Calculated properties

Compound	Symmetry	System	Functional	Remark	Result	observed
Sr-Au-Sn compound SrAu4Sn	F-43m, No. 216	neutral V_Sn center, pure-element reservoirs, 24-atom supercell	GGA-PBEsol	doubtful	formation energy 0.59 eV	-
HgZn2Se3 (mercury zinc selenide)	Cc, No. 9	Cd_Hg center, 1 out of 6	HSE	-	calculated largest energy gap near the Fermi level 1.446 eV; calculated energy gap between occupied and unoccupied states 1.446 eV	-
Ga2AlP3 (gallium aluminum phosphide)	C2, No. 5	(100) surface plane, thickness t = 17.3 Å	r²SCAN	-	valence band maximum below the vacuum level 5.67 eV	-
MgRh4Se8 (magnesium rhodium selenide)	F-43m, No. 216	-	r²SCAN	-	lattice parameter a 10.49 angstrom; density 6.143 g/cm^3; average nearest-neighbor distance 2.491 angstrom; shortest interatomic contact 2.472 angstrom	-
CaHOF	Pmn21	(100) surface, 10.6 Å film	r2SCAN+rVV10	-	electron affinity 1.18 eV	-
Cu-In-Sn compound CuInSn2	P4/mmm, No. 123	(110) surface plane, thickness t = 11.3 Å	AM05	-	workfunction 3.91 eV	-
PtZn3	I4/mmm	(100) surface, 7.6 Å film	r²SCAN	-	workfunction 4.31 eV	-
Hf2BTe	R-3m	-	HSE	-	DOS within ~0.4 eV of E_F 0.318 states/eV per atom	-
Sr2Pt3NiAl4	P-4m2	-	HSE	-	DOS within ~0.4 eV of E_F 0.412 states/eV per atom	-
Ti6GeSi2	P31m	neutral Ti vacancy (4-fold site), 54-atom cell, from the pure elements	N12	doubtful: it includes the strain energy of another functional's geometry	formation energy 3.10 eV	-
YInO3	P63cm	Ni substituting for In, 1 in 6	GGA-PBEsol	doubtful	calculated largest energy gap near the Fermi level 0.360 eV	undoped YInO3 (P63cm): band gap 3.8 eV (powder, diffuse reflectance edge)
RhCuSe4 (rhodium copper selenide)	P2/m, No. 10	Fe_Cu center, 1 out of 4	GGA-PBEsol	doubtful: this method may have relaxed the cell to another structure than the given one	energy of substitution 0.01 eV	-
CaOBr	C2/m, No. 12	2D slab, 1L	r2SCAN+D3(BJ)	-	energy of cleavage 0.21 J m-2	-
magnesium nitride(10-10) slab	P63/mmc, No. 194	thickness t = 12.0 Å	DFT-LDA	-	valence band maximum below the vacuum level 3.68 eV	-
SiAsS	-	neutral As vacancy in a sheet, 36-atom cell	HSE	-	calculated largest energy gap near the Fermi level 0.706 eV; calculated energy gap between occupied and unoccupied states 0.634 eV; net spin magnetic moment per cell 1 μ_B; maximum site-projected spin moment 0.081 μ_B	-
Na5InS4 (sodium indium sulfide)	P21/m, No. 11	neutral V_Na center (site 3 of 4), 40-atom supercell	GGA-PBEsol	doubtful	net spin magnetic moment per cell 0.277 μ_B; maximum site-projected spin moment 0.022 μ_B	-
MgRh2Si (magnesium rhodium silicide)	Cmcm, No. 63	-	HSE	-	DOS within ~0.4 eV of E_F 0.358 states/eV per atom	-
BeHgS2 (beryllium mercury sulfide)	Pna21, No. 33	(100) surface plane, thickness t = 9.6 Å	HSE	-	E_surf 0.31 J m-2	-
Ca4GeTe4Se	I4, No. 79	-	GGA-PBEsol	-	heat of formation -1.36 eV atom⁻¹	-
FrLi3S2 (francium lithium sulfide)	P-3m1, No. 164	-	GGA-PBEsol	-	volume per atom 32.0 A^3/atom	-
Cu-Au-Sn compound CuAuSn	F-43m, No. 216	(110) surface plane, thickness t = 8.6 Å	PET-MAD-S 1.6 (machine-learned potential)	-	E_surf 0.88 J m-2	-
PbSi2C3	P3m1, No. 156	-	r²SCAN	-	onset energy of strong light absorption (abs. coeff. 10/μm) 2.714 eV; optical reflectivity at a wavelength of 589 nm 27.13 %; refractive index at 589 nm 3.164; k (589 nm) 0.171; refractive index at 193 nm 3.397; k (193 nm) 2.434	-
Sr-Ca-Zn compound SrCa2Zn2	I4/mmm, No. 139	(100) surface plane, thickness t = 4.9 Å	r2SCAN+SOC	-	DOS within ~0.2 eV of E_F 0.689 states/eV per atom	-
ordered Sn0.25Ge0.25Si0.5O2	P2, No. 3	neutral V_Si center (site 2 of 2), pure-element reservoirs, 24-atom supercell	MACE-MPA-0 (machine-learned potential)	-	formation energy 12.72 eV	-
CrMn2Si	P4/mmm	(110) surface, 3.9 Å film	PBEsol+SOC	doubtful	E_surf 2.38 J m-2	-
ScZrSnC (scandium zirconium tin carbide)	P63mc, No. 186	(11-20) surface plane, thickness t = 8.3 Å	HSE	-	workfunction 3.27 eV	-
Li-Cd-Ti-Ag compound Li4Cd4TiAg	P4/m, No. 83	-	LDA (VWN)	-	DOS within ~0.4 eV of E_F 0.579 states/eV per atom	-
NaScAg2Cl6	R3	Au substituting for Ag (site 2 of 2), 1 in 8	MS1	doubtful: it includes the strain energy of another functional's geometry	energy of substitution 1.33 eV	-
RhCu8	I4/mmm	Ag substituting for Cu (next to 10 Cu and 2 Rh), 1 in 24	GGA-PBEsol	-	energy of substitution 0.52 eV	-
LiCO2	P21/c	Si substituting for C, 6.25% Si	GGA-PBEsol	-	lattice parameter a 4.201 angstrom; lattice constant b 4.625 angstrom; lattice constant c 9.969 angstrom; average distance from the impurity site to the 2 nearest atoms 1.552 angstrom; change in average atomic volume 2.947 %	-
ordered Ga0.6Al0.4P(100) slab	C2, No. 5	thickness t = 17.2 Å	HSE	-	E_surf 1.41 J m-2	-
natisite-type Na2TiGeO5	-	neutral V_Ge center, 36-atom supercell	HSE	-	average nearest-neighbor outward relaxation at the defect site -0.265 angstrom; maximum atomic displacement in the host lattice 0.432 angstrom	-